DFT results

EAM (force field) run on Ag2CuAl (space group C2/c) finished: mean atomic volume = 16 Å³ per atom
DFT (LDA) run on PbClBr (space group P4/nmm) finished: mean atomic volume = 29 Å³ per atom
PET-OMat-S (machine-learned potential) run on Lu4Se3S (space group Pm-3m) finished: mean atomic volume = 22 Å³ per atom
DFT (LDA) run on Tl2ZnBr4 (space group P2_1) finished: mean atomic volume = 30 Å³ per atom
SevenNet-0 (machine-learned potential) run on NaLaZr2O6 (space group I-42m) finished: mean atomic volume = 14 Å³ per atom
PET-MAD-S 1.6 (machine-learned potential) run on GaScAl2O6 (space group R3) finished: mean atomic volume = 9 Å³ per atom
DFT-PBE run on KMgSb (space group P4/nmm) finished: mean atomic volume = 33 Å³ per atom [experiment: volume 31.65 Å³/atom (diffraction)]
DFT (r2SCAN) run on C54 TiGe2 (space group Fddd) finished: mean atomic volume = 16 Å³ per atom [experiment: volume 15.97 Å³/atom (diffraction)]
MACE-MPA-0 (machine-learned potential) run on SrPbHfTiO6 (space group Pmmm) finished: mean atomic volume = 13 Å³ per atom
PET-OMat-S (machine-learned potential) run on Ta5MoC6 (space group C2/m), at 10 GPa finished: mean atomic volume = 11 Å³ per atom
TPSS run on Au (gold) (space group Im-3m) finished: mean atomic volume = 18 Å³ per atom [experiment: Au (Fm-3m): volume 16.88 Å³/atom (293 K, diffraction)]
MACE-MPA-0 (machine-learned potential) run on HgO (mercury monoxide) (space group P3_121) finished: mean atomic volume = 18 Å³ per atom [experiment: HgO (Imm2): volume 16.13 Å³/atom (diffraction)]
TPSS run on IrGe (space group Pnma), +1% isotropic strain within the (001) plane finished: mean atomic volume = 16 Å³ per atom [experiment: unstrained IrGe (Pnma): volume 15.37 Å³/atom (diffraction)]
WC run on Na6CS (space group Pmmm) finished: mean atomic volume = 27 Å³ per atom
revPBE+D3(BJ) run on HgZnSTe (space group R3m), external pressure of 6 GPa finished: mean atomic volume = 24 Å³ per atom
rev-vdW-DF2 run on SnMoTe4 (space group P3m1) finished: mean atomic volume = 28 Å³ per atom